DFT results

Q: What does r²SCAN, Reuss's bound at 300 K give for warwickite-type MgGaO(BO3)?
A: The bulk modulus (Reuss bound) at 300 K calculated with r²SCAN is 152.6 GPa.

Task: estimate the r²SCAN, Reuss's bound at 300 K result for YNiSi3 in Cmmm.
Answer: bulk modulus (Reuss bound) at 300 K calculated with r²SCAN 121.0 GPa

Task: estimate the r²SCAN, Reuss's bound at 300 K result for Sc5Se6 in C2/m, no. 12.
Answer: bulk modulus (Reuss bound) at 300 K calculated with r²SCAN 67.9 GPa

Task: estimate the r²SCAN, Reuss's bound at 300 K result for Zr6N5 in C2/m, no. 12.
Answer: bulk modulus (Reuss bound) at 300 K calculated with r²SCAN 218.0 GPa

Q: What does r²SCAN, Reuss's bound at 300 K give for hexagonal Laves phase FeBe2?
A: The bulk modulus (Reuss bound) at 300 K calculated with r²SCAN is 145.4 GPa.

Q: What does r²SCAN, Reuss's bound at 300 K give for carlfriesite (CaTe3O8)?
A: The bulk modulus (Reuss bound) at 300 K calculated with r²SCAN is 53.5 GPa.

Task: estimate the r²SCAN, Reuss's bound at 300 K result for YMgGa in P-62m.
Answer: bulk modulus (Reuss bound) at 300 K calculated with r²SCAN 61.4 GPa

Task: estimate the r²SCAN, Reuss's bound at 300 K result for Cr2AlC MAX phase in P63/mmc.
Answer: bulk modulus (Reuss bound) at 300 K calculated with r²SCAN 152.7 GPa
In the lab, it shows a bulk modulus of 138 GPa (polycrystal, ultrasonic speeds of sound).